Wells' salt (CsAuCl3): calculated and measured properties

Lattice constant c. Calculations give 11.29 Å with DFT (PBE). Measurements give 10.89 Å (K7_6), 10.87 Å (tetragonal perovskite superlattice) and 10.88 Å (tetragonal distorted perovskite, powder X-ray diffraction).

Volume. Calculations give 32.95 Å³/atom with DFT (PBE). Experiment gives 30.49 Å³/atom (diffraction).

Lattice constant a. Calculations give 7.623 Å with DFT (PBE). In the lab it is 7.49 Å (tetragonal perovskite superlattice) and 7.51 Å (K7_6).